We ran vdW-DF-C09 on Ti5MoRu4 (P4/mmm) (remark: doubtful: it includes the strain energy of another functional's geometry) and found that its formation energy per atom is -0.64 eV atom⁻¹. When NbW<sub>2</sub>Pt<sub>2</sub>Al<sub>4</sub> (C222, #21) (at 4 gigapascals) is calculated with HSE06 (remark: doubtful: the average over energy may be far from the value at the Fermi level itself, and can even change the other way), the density of states within about 0.2 eV of the Fermi energy is 0.427 states/eV per atom. We ran PBEsol on TaCoPtAl (F-43m, #216) and found that its density of states within about 0.2 eV of the Fermi energy is 0.859 states/eV per atom, its average v<sub>F</sub> is 2.670 10⁵ m/s, its spin polarization near the Fermi level is -44.95 % and its largest single-site spin moment (m<sub>max</sub>) is 1.053 μ_B. We ran LDA on a freestanding sheet of Mo<sub>2</sub>S<sub>2</sub>SeTe (biaxial in-plane strain ε = +1.6%) and found that its elastic strain energy is 6.386 meV atom⁻¹ and its average in-plane stress (tensile positive) is 2.260 N/m. When CoPd (R-3m, #166) (at 10 gigapascals) is calculated with PBEsol, the volume is 12.2 A^3/atom. When YCuAl<sub>4</sub>Ge<sub>2</sub> (R-3m, #166) is calculated with HSE06, the formation energy per atom is -0.40 eV atom⁻¹. When MgNi5Al2 (I4/mmm) is calculated with r2SCAN, the density of states within about 0.2 eV of the Fermi energy is 0.580 states/eV per atom. When Gd<sub>2</sub>C (R-3m, #166) is calculated with PBEsol, the density of states within about 0.2 eV of the Fermi energy is 0.680 states/eV per atom, the average v<sub>F</sub> is 2.829 10⁵ m/s, the spin polarization near the Fermi level is 1.88 % and the largest single-site spin moment (m<sub>max</sub>) is 7.077 μ_B. As measured, Ca3GeO (Imma) has a band gap of 0.8 eV (powder, diffuse reflectance). We ran vdW-DF-cx on Ca<sub>3</sub>GeO (Imma, #74) (remark: doubtful: the gap is so narrow that the bands may be crossed or inverted) and found that its computed energy band gap is 0.11 eV. We ran r2SCAN+rVV10 on Li<sub>2</sub>MoTe<sub>4</sub> (I-42m, #121) (at 3 gigapascals) and found that its (V − V<sub>0</sub>)/V<sub>0</sub> is -13.69 %. We ran r2SCAN on Cu<sub>2</sub>O (Fm-3m, #225) and found that its density of states within about 0.2 eV of the Fermi energy is 1.328 states/eV per atom and its average v<sub>F</sub> is 1.080 10⁵ m/s. We ran r2SCAN on RbLiWO<sub>4</sub> (P6<sub>3</sub>, #173) (remark: doubtful) and found that its directionally averaged hole effective mass (harmonic mean) is 4.869 m0.